GeTe (P63/mmc) / PBEsol / bulk modulus 52 GPa; vs expt.: GeTe (R3m): bulk modulus = 36.7 GPa (resonant ultrasound spectroscopy at room temperature)
RbKAuP (P21/m) / SevenNet-l3i5 (machine-learned potential) / bulk modulus 17 GPa
CrRu4 (I4/m) / SevenNet-l3i5 (machine-learned potential) / bulk modulus 294 GPa
Ni2Cu3Au3 (P2/m) / EAM (force field) / bulk modulus 124 GPa